Simulation summary

formula  space group  case  functional  remark  result  observed
Sc4CNO2  #139  yttrium dopant on a scandium site (next to 1 C, 1 N and 4 O), 1-in-16 replacement  r2SCAN  -  lattice constant a 4.541 Å; lattice constant c 9.049 Å; mean distance from the doped site to its 6 nearest neighbours 2.336 Å; change in volume per atom 1.720 %  -
beta-mercury sulfide  #216  manganese dopant on a mercury site, 1-in-16 replacement  r2SCAN  -  lattice constant a 5.905 Å; mean distance from the doped site to its 4 nearest neighbours 2.418 Å; change in volume per atom -1.164 %  -
La2Pd2O5  #84  indium dopant on a palladium site, 1-in-8 replacement  HSE06  -  lattice constant a 6.715 Å; lattice constant c 5.669 Å; mean distance from the doped site to its 4 nearest neighbours 2.119 Å; change in volume per atom 1.725 %  -
Y3SbO7  #63  germanium dopant on an antimony site, 1-in-4 replacement  r2SCAN  -  lattice constant a 7.392 Å; lattice constant b 10.45 Å; lattice constant c 7.424 Å; mean distance from the doped site to its 6 nearest neighbours 1.897 Å; change in volume per atom -1.284 %  -
Ca2Bi3  #12  -  r2SCAN  -  lattice constant a 9.148 Å; lattice constant b 9.169 Å; lattice constant c 4.364 Å; density 7.252 g/cm³; mean distance to the nearest neighbour 3.280 Å; β of the conventional cell 117.8 °  -
Ga2NP  R3m  Si substituting for Ga (next to 4 N), 1 in 16  r2SCAN  -  lattice constant a 3.545 Å; lattice constant c 34.52 Å; mean distance from the doped site to its 4 nearest neighbours 1.845 Å; change in volume per atom 0.280 %  -
NpSi  #63  -  r2SCAN  -  lattice constant a 3.532 Å; lattice constant b 11.62 Å; lattice constant c 6.855 Å; density 12.52 g/cm³; mean distance to the nearest neighbour 2.374 Å; shortest distance between two atoms 2.334 Å  -
FrRbMnF5  #47  -  HSE06  -  lattice constant a 4.238 Å; lattice constant b 6.084 Å; lattice constant c 6.681 Å  -
Zr2TaVGe2  #71  -  r2SCAN  -  lattice constant a 3.907 Å; lattice constant b 3.679 Å; lattice constant c 14.77 Å; density 8.755 g/cm³; mean distance to the nearest neighbour 2.702 Å; mean distance from V to its 8 nearest neighbours 2.674 Å  -
Ba2GeP2  #14  -  HSE06  -  lattice constant a 8.606 Å; lattice constant b 9.567 Å; lattice constant c 7.529 Å  a = 8.553, b = 9.515, c = 7.481 Å (on the paper's own axes)
HgZn7S4Te4  P3m1  P substituting for Te (site 4 of 4), 1 in 12  r2SCAN  -  lattice constant a 4.063 Å; lattice constant c 27.12 Å; mean distance from the doped site to its 4 nearest neighbours 2.295 Å; change in volume per atom -1.866 %  -
NbCuSn  #62  -  r2SCAN  -  lattice constant a 6.645 Å; lattice constant b 3.910 Å; lattice constant c 7.894 Å; density 8.913 g/cm³; mean distance to the nearest neighbour 2.589 Å; shortest distance between two atoms 2.487 Å  -
SrMg2In9  #123  lithium dopant on a magnesium site, 1-in-8 replacement  r2SCAN  doubtful: the k-mesh, or the interpolation on it, may be too coarse  lattice constant a 4.757 Å; lattice constant c 13.50 Å  -
YSi2  P6/mmm  V substituting for Si, 1 in 24  r2SCAN  -  lattice constant a 4.082 Å; lattice constant c 3.991 Å; mean distance from the doped site to its 3 nearest neighbours 2.365 Å; change in volume per atom 0.580 %  -
magnesium orthosilicate  #164  carbon dopant on an oxygen site (site 1 of 2), 1-in-24 replacement  r2SCAN  -  lattice constant a 5.938 Å; lattice constant c 4.857 Å; mean distance from the doped site to its nearest neighbour 1.771 Å; change in volume per atom 1.628 %  -
AlBiSe  -  nanosheet  r2SCAN  -  lattice constant a 3.988 Å; lattice constant b 7.598 Å; height between the outermost atoms 3.147 Å  -
zirconium trisulfide  #11  zinc dopant on a zirconium site, 1-in-8 replacement  r2SCAN+rVV10  -  lattice constant a 5.165 Å; lattice constant b 3.631 Å; lattice constant c 9.301 Å; mean distance from the doped site to its 8 nearest neighbours 2.854 Å; change in volume per atom 3.280 %  -
KZnP  #194  -  HSE06  -  lattice constant a 4.092 Å; lattice constant c 10.24 Å; density 3.031 g/cm³; mean distance to the nearest neighbour 2.736 Å; shortest distance between two atoms 2.362 Å  a = 4.09, c = 10.14 Å (diffraction)
AuCu3Zn4  #123  -  r2SCAN  -  lattice constant a 3.892 Å; lattice constant c 7.017 Å  -
LiTl  Pm-3m  -  r2SCAN  -  lattice constant a 3.453 Å; density 8.524 g/cm³; mean distance to the nearest neighbour 2.990 Å; shortest distance between two atoms 2.990 Å  a = 3.43 Å (cP2)
Mg2ZnO3  P42/mmc  In substituting for Zn, 1 in 4  r2SCAN  -  lattice constant a 5.618 Å; lattice constant c 5.675 Å; mean distance from the doped site to its 4 nearest neighbours 2.106 Å; change in volume per atom 3.251 %  -
Ba2LaTaO6  C2/m  Rb substituting for Ba, 8.33% Rb  r2SCAN  -  lattice constant a 10.55 Å; lattice constant b 6.103 Å; lattice constant c 6.166 Å; mean distance from the doped site to its 5 nearest neighbours 2.977 Å; change in volume per atom 0.277 %  -
CaLaNi4In2  Pmm2  -  r2SCAN  -  lattice constant a 4.056 Å; lattice constant b 5.190 Å; lattice constant c 7.091 Å  -
TiNb4  #87  -  r2SCAN  -  lattice constant a 7.346 Å; lattice constant c 3.302 Å; density 7.817 g/cm³; mean distance to the nearest neighbour 2.811 Å; mean distance from Ti to its 14 nearest neighbours 3.044 Å  -